DFT results

PAt3 (R-3) by vdW-DF2 (remark: doubtful: it relaxed to a cell whose proportions differ from the given one's by over 8%) → volume 47.8 Å³/atom
hexagonal close-packed nickel by MEAM (force field) → volume 10.9 Å³/atom; vs measured: Ni (Fm-3m): volume = 10.94 Å³/atom (293 K, diffraction)
W3CrMn8 (P3m1) by DFT (r2SCAN) → volume 11.9 Å³/atom
TiWNiAl5 (P2), +3% [010] uniaxial strain by PET-OMat-S (machine-learned potential) → volume 15.0 Å³/atom
NbRh5 (Cmmm), -0.8% equibiaxial strain in (010) by DFT-PBEsol → volume 13.9 Å³/atom
Ti7AlN2 (Fm-3m) by PET-MAD-S 1.6 (machine-learned potential) → volume 14.2 Å³/atom
HfCuSiAs (P4/nmm) by DFT-PBEsol → volume 15.6 Å³/atom
NaBaZrNbO6 (F-43m) by MACE-MPA-0 (machine-learned potential) → volume 14.2 Å³/atom